| Formula | Symmetry | System | Theory | Remark | Result | observed |
|---|---|---|---|---|---|---|
| AuCN | No. 183 | - | optB86b-vdW | - | calculated VBM–CBM gap 0.87 eV | - |
| Ag2CdGeS2TeSe | P1 | - | r2SCAN | - | Γ-point frequency of the computational cell's topmost phonon branch 358.1 cm⁻¹; mixing enthalpy with respect to C2 Ag2CdGeS2Te2 and C2 Ag2CdGeS2Se2 2.916 meV/atom | - |
| LiSbTe2 | No. 99 | - | PBEsol | - | wavenumber of the lowest-lying optical phonon at the Brillouin zone centre (negative if imaginary) 17.31 cm⁻¹ | - |
| Al7P3As2Sb2 | No. 160 | - | PBEsol | - | formation energy per atom -0.35 eV per atom | - |
| Au2P2Se3O | No. 8 | - | r²SCAN+D3(BJ) | - | formation energy per atom -0.25 eV per atom | - |
| Hf5Ta | No. 189 | - | PET-OMat-S (machine-learned potential) | - | formation energy per atom 0.07 eV per atom | - |
| Ca2LaN2 | R-3m | - | r²SCAN+rVV10 | - | density of states within about 0.2 eV of the Fermi energy 0.160 states/eV per atom | - |
| NaLaIn2Cl6 | No. 146 | - | PBEsol | - | wavenumber of the lowest-lying optical phonon at the Brillouin zone centre (negative if imaginary) 43.17 cm⁻¹; mean electronic dielectric constant ε∞ 3.532; orientationally averaged refractive index in the long-wavelength limit 1.879; signed birefringence (nε − nω) -0.024 | - |
| InGa3Te2S2 | No. 156 | at 3 GPa | vdW-DF3-opt1 | - | wavenumber of the lowest-lying optical phonon at the Brillouin zone centre (negative if imaginary) 29.21 cm⁻¹ | - |
| In4Ga2As3PSb2 | No. 1 | - | PET-OMAD-S (machine-learned potential) | - | modulus of rigidity (Hill average) 25.34 GPa; VRH Young's modulus 65.55 GPa; Γ-point frequency of the computational cell's topmost phonon branch 327.7 cm⁻¹; mixing enthalpy with respect to Cm In2GaAs2Sb and Cm In2GaP2Sb -1.045 meV/atom; isotropic Poisson ratio (VRH) 0.293; Vickers hardness HV from an empirical formula 3.827 GPa | - |
| LiNbO3-type MgTiO3 | R3c | +2% biaxial strain in the (10-10) plane | rigid-ion Morse (force field) | - | strain energy 9.073 meV/atom; direction-averaged in-plane stress σip (positive for tension) 6.876 GPa | - |
| TiCoIrAl | No. 47 | on the lattice of TiCoNiAl | LDA | - | density of states within about 0.2 eV of the Fermi energy 0.739 states/eV per atom; mean Fermi speed 3.231 10⁵ m/s; maximum site-projected spin moment 0.025 μ_B | - |
| Ge8SnSi | No. 8 | - | PET-OMAD-S (machine-learned potential) | - | polycrystalline longitudinal elastic wave velocity vl 4.604 km/s; transverse elastic wave velocity in the polycrystal 2.621 km/s; Debye temperature (elastic) 302.8 K | - |
| CaZnAl | No. 189 | - | LDA | - | formation energy per atom -0.33 eV per atom | - |
| CaMg2Al2Se6 | No. 1 | - | PET-OMat-S (machine-learned potential) | - | modulus of rigidity (Hill average) 12.68 GPa; VRH Young's modulus 33.40 GPa; Γ-point frequency of the computational cell's topmost phonon branch 364.2 cm⁻¹; isotropic Poisson ratio (VRH) 0.317; polycrystalline longitudinal elastic wave velocity vl 3.825 km/s; transverse elastic wave velocity in the polycrystal 1.981 km/s | - |
| Te2As2S | No. 166 | - | r²SCAN+D3(BJ) | without LO-TO splitting | ω_max(Γ) 235 cm⁻¹ | - |
| Cd3Zn2Se4Te | Cm | at 4 GPa | r2SCAN | without LO-TO splitting | ω_max(Γ) 238 cm⁻¹ | - |
| InAl5N4As2 | No. 146 | +2.4% biaxial strain in the (0001) plane | PBEsol | without LO-TO splitting | ω_max(Γ) 746 cm⁻¹ | - |
| InGa4As2Sb3 | R3m | +0.75% uniaxial strain along [0001] | r²SCAN+SOC | - | density of states within about 0.2 eV of the Fermi energy 0.015 states/eV per atom | - |
| MnC2N2SeS | Cm | - | r2SCAN | not the ground state | electron effective mass m* 1.16 m_0 | - |
| B19 TiAu martensite | - | +1.5% biaxial strain in the (001) plane | LDA | - | density of states within about 0.2 eV of the Fermi energy 1.255 states/eV per atom; mean Fermi speed 2.576 10⁵ m/s; spin polarization around the Fermi energy 5.23 %; maximum site-projected spin moment 0.381 μ_B | unstrained TiAu (orthorhombic Pmma): ordered moment 0.15 μB (for Ti, neutron diffraction) |
| K2NaLiSSe | No. 25 | - | r²SCAN+D3(BJ) | without LO-TO splitting | ω_max(Γ) 311 cm⁻¹ | - |
| YZn2Al | No. 38 | - | r²SCAN+SOC | - | formation energy per atom -0.43 eV per atom | - |
| Sr2Ca2As2S | I4/mmm | - | PBEsol | - | stiffness matrix element C13 14.65 GPa; stiffness matrix element C33 106.7 GPa; stiffness matrix element C44 8.03 GPa; isotropic Poisson ratio (VRH) 0.299 | - |